Formula, Space group, Case, measured, Method, Remark, Result
MoNaSO(11-20), R3m, 6.1 Å thick, -, r2SCAN+rVV10, -, ionization potential 3.10 eV
lithium tantalum sulfide LiTa2S4, P-3m1, -, -, PBE+D3(BJ), -, computed band gap E_g 0.00 eV
TaGe2, P6222, "(0001) surface, 6.7 Å film", -, PBEsol, -, electron work function 4.39 eV
intermetallic Fe2CoNi, I4/mmm, -, -, PBE, -, frequency of the lowest Γ-point optical mode (negative values denote imaginary frequencies) 184.4 cm-1
lanthanum aluminum telluride LaAlTe3, I-4m2, "Sr dopant on a La site, 1 in every 5 substituted", -, PBEsol, -, substitution energy E_sub 0.67 eV
magnesium zinc oxide MgZn2O3, Imm2, "(010) face, 14.7 Å thick", -, SevenNet-l3i5+D3(BJ) (machine-learned potential), -, surface energy γ 1.21 J/m2
YSeH, P-6m2, "neutral Se vacancy, 24-atom cell, from the pure elements", -, PBE, -, E_form 4.00 eV
rock-salt CdTe, Fm-3m, -, CdTe (F-43m): volume = 34.01 Å³/atom (diffraction), MACE-MPA-0 (machine-learned potential), -, atomic volume 29.0 Å3/atom
Sn2TaS3Se3, -, "neutral vacant Sn site (next to 2 S and 4 Se) in a sheet, supercell size: 27 atoms", -, PBE, doubtful, electron work function 6.02 eV
RuNiAl2, P4/mmm, -, -, PBE, doubtful: it includes the strain energy of another functional's geometry, formation energy per atom -0.68 eV atom⁻¹
scandium indium gallium nitride Sc2In2GaN5, R3m, "C dopant on a N site (next to 3 In and 3 Sc), 1 in every 20 substituted", -, r2SCAN, -, substitution energy E_sub 3.68 eV
ZrHfGe2O8, P422, "neutral vacant Ge site, supercell size: 24 atoms", -, PBEsol, -, average outward relaxation of the first-neighbor shell around the defect 0.108 Å; greatest distance moved by any host atom 0.163 Å
calcium palladium arsenide CaPd2As2, I4/mmm, "(100) face, 4.3 Å thick", -, PET-MAD-S 1.6 (machine-learned potential), -, surface energy γ 0.76 J/m2
BiSbSeTe2, P2/m, "I substituting for Te (next to 2 Bi and 1 Sb), 25% I", -, PBE+D3, -, computed highest occupied to lowest unoccupied eigenvalue gap 0.000 eV
Ga3AsSb2, P3m1, "Mg dopant on a Ga site (next to 3 As and 1 Sb), 1 in every 12 substituted", -, PET-OMAD-S (machine-learned potential), -, substitution energy E_sub -0.20 eV
Li7Pb2, Cmmm, "neutral Li-on-Pb antisite (next to 13 Li and 1 Pb), 36-atom cell", -, r2SCAN, -, density of states within about 0.4 eV of the Fermi energy 0.208 states/eV per atom
ordered W0.5Mo0.5Te2, Pmma, "two-dimensional (2D) nanosheet, 1L", -, HSE06@PBE, -, E_vac − E_CBM 3.26 eV
beryllium zinc cadmium telluride BeZnCdTe3, Cc, -, -, PBEsol, -, average distance between Zn and its 4 nearest neighbours 2.627 Å; average distance between Cd and its 4 nearest neighbours 2.786 Å
intermetallic TaWCo6, P-6m2, "Pt dopant on a Co site (site 1 of 2), Pt doping level: 16.7%", -, PBEsol, -, length of lattice vector a 5.198 Å; c 4.144 Å; average distance from the dopant site to its 12 nearest neighbors 2.587 Å; relative variation of the volume per atom 6.601 %
barium strontium titanium oxide Ba2SrTi3O9, P4mm, "neutral vacant Ba site (site 2 of 2), 30-atom supercell, referenced to the pure elements", -, SevenNet-l3i5 (machine-learned potential), -, E_form 8.26 eV
thortveitite (Sc2Si2O7), -, "Hf dopant on a Sc site, 1 in every 6 substituted", -, PBEsol, -, length of lattice vector a 6.511 Å; b 8.522 Å; c 4.718 Å; average distance from the dopant site to its 6 nearest neighbors 2.088 Å; relative variation of the volume per atom 1.066 %
trigonal Se, P3_121, -, "band gap = 1.8 eV (hexagonal selenium, quoted experimental value)", HSE06@PBE, -, computed band gap E_g 1.70 eV
Zn2Cd4S5Se, P1, "neutral H in an interstitial position, supercell size: 24 atoms", -, PBE, -, greatest distance moved by any host atom 0.542 Å
intermetallic OsRuAl4, C2/m, -, -, PBEsol, -, length of lattice vector a 8.925 Å; b 3.141 Å; c 6.277 Å
tetragonal HfO2(100), -, 3.6 Å thick, -, AM05, doubtful: it includes the strain energy of another functional's geometry, surface energy γ 0.96 J/m2
α-cristobalite SiO2(001), -, 8.8 Å thick, SiO2 (amorphous): ionisation energy = 9.4 eV, LDA, -, ionization potential 8.41 eV
rock-salt KH(110), -, 7.9 Å thick, -, LAK, doubtful: it includes the strain energy of another functional's geometry, surface energy γ 0.38 J/m2
Li4TeSeO8, Amm2, -, -, PBE, doubtful: it includes the strain energy of another functional's geometry, formation energy per atom -1.39 eV atom⁻¹
SnGe2N4, Imma, -, -, RPBE, doubtful: it includes the strain energy of another functional's geometry, formation energy per atom 0.40 eV atom⁻¹
SnScGeSbSe5, P3m1, -, -, rVV10, -, bulk elastic modulus 45 GPa
Ga2Al2N2AsP, P2, "neutral Ga-on-P antisite, 32-atom cell", -, r2SCAN, -, average outward relaxation of the first-neighbor shell around the defect 0.133 Å; greatest distance moved by any host atom 0.391 Å
MoSSe, P-3m1, "two-dimensional (2D) nanosheet, 4L", -, rev-vdW-DF2, -, E_vac − E_CBM 4.87 eV